## monoclinic Al<sub>2</sub>In<sub>3</sub>PAs<sub>4</sub> (Cm)
HSE03 results
computed E<sub>g</sub>^dir: 1.085 eV

## rhombohedral BiSbSeTe<sub>2</sub> (R3m), isolated sheet, number of layers: 2
DFT (LDA) results
computed bandgap energy: 0.4 eV

## Na2BaMgPNO8 (P3)
MACE-MPA-0+D3(BJ) (machine-learned potential) results
mean atomic volume: 12 Å^3/atom

## Sn2HfGeSi2N8 (Pm)
mBJ results
computed width of the largest electronic gap close to E<sub>F</sub>: 2.744 eV
computed gap between the highest occupied and lowest unoccupied levels: 2.744 eV

## NbWMo (Fmm2), (100) surface, 4.8 Å film
DFT (LDA) results
remark: doubtful: it includes the strain energy of another functional's geometry
E<sub>surf</sub>: 3.8 J/m^2

## VCl3, Mg substituting for V in a sheet, 12.5% Mg
DFT-PBE results
net magnetic moment of the simulation cell (spin only): 13 Bohr magnetons
highest spin moment of any atom: 1.775 Bohr magnetons

## tetragonal PdHf<sub>2</sub>(100) slab (I4/mmm), thickness t = 4.9 Å
DFT-PBEsol results
E<sub>surf</sub>: 2.3 J/m^2

## orthorhombic GaIn<sub>2</sub>P<sub>2</sub>As(010) slab (Imm2), thickness t = 12.2 Å
PET-OMat-S (machine-learned potential) results
E<sub>surf</sub>: 0.6 J/m^2

## rhombohedral Sn<sub>2</sub>Rb<sub>2</sub>O<sub>3</sub> (R-3m), neutral vacant Rb site (Va<sub>Rb</sub>) (site 2 of 2), 28 atoms per supercell
DFT-PBE results
remark: doubtful: the moment doesn't fit the electron count, so bands are partly filled on this k-mesh
computed width of the largest electronic gap close to E<sub>F</sub>: 1.341 eV
computed gap between the highest occupied and lowest unoccupied levels: 0.000 eV

## Hg<sub>2</sub>Sb<sub>2</sub>Se<sub>5</sub>S, isolated sheet
DFT-PBE results
remark: doubtful: it includes the strain energy of another functional's geometry
ΔE<sub>mix</sub> vs. isostructural 2D HgSbS<sub>3</sub> and 2D HgSbSe<sub>3</sub>: -0.370 meV/atom

## AlMoB MAB phase(001) slab, thickness t = 6.2 Å
DFT-PBE results
mean density of states in a window of roughly ±0.2 eV centred on E<sub>F</sub>: 0.676 states/eV per atom

## monoclinic MoWS<sub>4</sub> (Cm), isolated sheet, 1-layer-thick film
PBE+D3(BJ) results
formation energy from the elements: -0.9 eV/atom

## Cd₃SSeTe (P3m1), neutral antisite Te on the S sublattice (Te_S) (site 2 of 2), 36-atom cell, from the pure elements
MACE-MPA-0+D3(BJ) (machine-learned potential) results
formation energy E<sub>f</sub>: 0.5 eV

## Pb4SnSe5 (R-3m), (11-20) surface, 8.7 Å film
DFT-PBE results
E<sub>vac</sub> − E<sub>CBM</sub>: 3.6 eV

## tetragonal ScYN<sub>2</sub>(110) slab (P4/mmm), thickness t = 11.7 Å
DFT-PBEsol results
E<sub>surf</sub>: 1.1 J/m^2

## monoclinic Sn<sub>4</sub>S<sub>7</sub>Se (Pm), isolated sheet, number of layers: 2
PBE+D3(BJ) results
remark: doubtful
E<sub>vac</sub> − E<sub>CBM</sub>: 5.3 eV

## rhombohedral Al<sub>2</sub>PAs (R3m), substitutional S impurity at the As site (S<sub>As</sub>), +1.5% biaxial strain in the (0001) plane (cubic {111}), 1 in 7 substituted
DFT-PBEsol results
cell parameter a: 4.001 angstrom
lattice constant c: 18.96 angstrom
average distance from the dopant site to its 4 nearest neighbors: 2.447 angstrom
per-atom volume change ΔV/V<sub>0</sub>: -0.991 %

## hexagonal TiClF(11-20) slab (P6<sub>3</sub>/mmc), thickness t = 8.1 Å
DFT (LDA) results
E<sub>surf</sub>: 0.2 J/m^2

## rhombohedral NiCo<sub>3</sub>Si<sub>4</sub> (R3), substitutional Pt impurity at the Ni site (Pt<sub>Ni</sub>), 1 out of 4
DFT-PBEsol results
cell parameter a: 6.249 angstrom
lattice constant c: 7.708 angstrom
average distance from the dopant site to its 13 nearest neighbors: 2.593 angstrom
per-atom volume change ΔV/V<sub>0</sub>: 1.918 %

## delta′-niobium nitride (P6<sub>3</sub>/mmc)
PET-OMat-S (machine-learned potential) results
mean atomic volume: 11 Å^3/atom
lab value: volume 10.55 Å³/atom (diffraction)

## hexagonal GaRu<sub>3</sub>(0001) slab (P6<sub>3</sub>/mmc), thickness t = 10.8 Å
DFT-PBEsol results
E<sub>surf</sub>: 1.9 J/m^2

## HgZnSe2 (R3m), (11-20) surface, 4.1 Å film
DFT (LDA) results
E<sub>surf</sub>: 0.3 J/m^2

## trigonal AlGaN<sub>2</sub> (P3m1), neutral Al-on-Ga antisite (Al<sub>Ga</sub>), supercell size: 36 atoms, reference: pure elements
DFT-PBE results
formation energy E<sub>f</sub>: -1.9 eV

## tetragonal Ge<sub>5</sub>SiN<sub>8</sub> (I-4), neutral interstitial Si (Si<sub>i</sub>), supercell size: 28 atoms, reference: pure elements
PBE+D3(BJ) results
remark: doubtful: it includes the strain energy of another functional's geometry
formation energy E<sub>f</sub>: 5.3 eV